Q: What does r2SCAN meta-GGA give for Hf₆Sc₈ZnN₁₅ in C2/m?
A: The volume is 11.4 Å³ per atom.

Q: What does r2SCAN meta-GGA give for TaOBr₃ in C2/m?
A: The volume is 27.7 Å³ per atom.

Q: What does r2SCANh give for Ti₁₂Bi₁₀O₃₉ in P1?
A: The volume is 13.4 Å³ per atom.

Q: What does r2SCAN+U give for Al₂CuO₄ in I4₁/amd?
A: The volume is 9.3 Å³ per atom.
Experimentally, Al2CuO4 (Fd-3m) has a volume of 9.40 Å³/atom (diffraction).

Q: What does r2SCAN+rVV10 give for AlSc₃B₅ in P6̄2m?
A: The volume is 11.4 Å³ per atom.

Task: estimate the r2SCAN meta-GGA result for In₄CaSrAs₄ in P3̄m1.
Answer: volume 27.7 Å³ per atom

Q: What does r2SCAN meta-GGA give for Al₇ZnSc₃Ge in Pmmm?
A: The volume is 16.9 Å³ per atom.

Task: estimate the r2SCAN meta-GGA result for OsMo₆Ge in Pm3̄.
Answer: volume 15.2 Å³ per atom

Q: What does r2SCAN meta-GGA give for BiSnPt₂HfLu in P4̄m2?
A: The volume is 22.7 Å³ per atom.

Q: What does vdW-DF-cx give for Li₃BC₂ in Cm?
A: The volume is 9.6 Å³ per atom.

Q: What does HSE06 hybrid DFT give for Cs2Zn2(SO4)3 in P213?
A: The volume is 14.1 Å³ per atom.

Q: What does r2SCAN meta-GGA give for Al2(CN2)3 in R-3c?
A: The volume is 10.6 Å³ per atom.

Task: estimate the r2SCAN meta-GGA result for Zr2BeAl3 in P63/mmc.
Answer: volume 16.6 Å³ per atom

Q: What does r2SCAN meta-GGA give for CaMnO3 in Pnma?
A: The volume is 10.2 Å³ per atom.

Q: What does r2SCAN meta-GGA give for Mg2IrAg in Fm-3m?
A: The volume is 16.0 Å³ per atom.

Q: What does HSE06 hybrid DFT give for SrBi2Ta2O9 in I4/mmm?
A: The volume is 13.4 Å³ per atom.
In the lab, SrBi2Ta2O9 (I4/mmm) shows a volume of 13.85 Å³/atom (diffraction).

Q: What does r2SCAN+rVV10 give for InSb2S4Cl in C2/m?
A: The volume is 30.8 Å³ per atom.

Task: estimate the HSEsol result for TiZnCuCsSe₄ in Ama2.
Answer: volume 27.7 Å³ per atom

Q: What does r2SCAN+rVV10 give for InAsS in Pnma?
A: The volume is 24.4 Å³ per atom.

Task: estimate the r2SCAN meta-GGA result for Sc₃As₂Se in Immm.
Answer: volume 20.5 Å³ per atom

Q: What does r2SCAN meta-GGA give for Li2Ge2O5 in Imm2?
A: The volume is 11.7 Å³ per atom.

Task: estimate the r2SCAN meta-GGA result for InBe₂Pt₂ in I4/mmm.
Answer: volume 14.4 Å³ per atom

Task: estimate the r2SCAN+rVV10 result for HgGeS in Cmc2₁.
Answer: volume 24.4 Å³ per atom

Task: estimate the DFT (PBEsol) result for AlCsSi₇Te₁₂ in P1.
Answer: volume 44.0 Å³ per atom

Task: estimate the r2SCAN+U result for CuCmO₂ in P6₃/mmc.
Answer: volume 16.9 Å³ per atom

Task: estimate the r2SCAN meta-GGA result for CoWB in Pnma.
Answer: volume 10.1 Å³ per atom
In the lab, it shows a volume of 10.20 Å³/atom (diffraction).

Task: estimate the r2SCAN meta-GGA result for Fe₁₁Ta₉Sb₁₀ in P4̄m2.
Answer: volume 17.1 Å³ per atom

Q: What does r2SCAN meta-GGA give for GaV4S8 in F-43m?
A: The volume is 17.6 Å³ per atom.
In experiments on GaV4S8 (F-43m), the volume is 17.34 Å³/atom (diffraction).

Task: estimate the r2SCAN+U result for NbTa₃Cu₂O₁₁ in Cc.
Answer: volume 12.3 Å³ per atom

Task: estimate the r2SCAN meta-GGA result for Au₂Ag₃K in P6/mmm.
Answer: volume 21.7 Å³ per atom

Q: What does r2SCAN meta-GGA give for CuAlO2 in I-4m2?
A: The volume is 12.5 Å³ per atom.
In the lab, CuAlO2 (R-3m) shows a volume of 10.04 Å³/atom (diffraction).

Task: estimate the r2SCAN+rVV10 result for Bi₆GeTe₉I₂ in P3̄m1.
Answer: volume 35.3 Å³ per atom